Computed values

Calculations on Fe$_{2}$Ge$_{3}$ (iron germanide) in P-4c2 with vdW-DF2 yield a spin magnetic moment μ$_{S}$ on the iron atom of 1.17 μB.
Calculations on chalcopyrite cadmium tin diarsenide with r2SCAN0 yield a polycrystalline shear modulus G of 29.4 GPa, a Young's modulus of a randomly oriented polycrystal of 76.0 GPa, an isotropic Poisson's ratio of 0.291, a stiffness matrix element C11 of 86.9 GPa, a stiffness matrix element C12 of 47.3 GPa and a stiffness matrix element C13 of 48.5 GPa. When it is measured, the Young's modulus is 75 GPa.
With vdW-DF2, we obtain for LaIn3 in Pm-3m a mean atomic volume of 30.9 Å³/atom.
With PBE0, we obtain for phenakite-type dilithium tetrafluoroberyllate a mean atomic volume of 10.9 Å³/atom. Experiment gives it a volume of 10.82 Å³/atom (diffraction).
With SCAN, we obtain for A15 V3Ge in Pm-3n a spin magnetic moment μ$_{S}$ on the vanadium atom of 0.13 μB.
With revPBE+D3, we obtain for BaSn5 in P6/mmm a mean atomic volume of 28.8 Å³/atom.
Calculations on PdGa in P213 with OFR2 yield a longitudinal sound velocity of 4.77 km/s, a transverse sound velocity of 2.38 km/s and a Debye characteristic temperature of 325 K.
Calculations on alpha-Ta2C in P-3m1 with DFT (r2SCAN) yield a formation energy from the elements of -0.70 eV atom⁻¹. Experimentally, it has a formation enthalpy of -203 kJ/mol (298 K).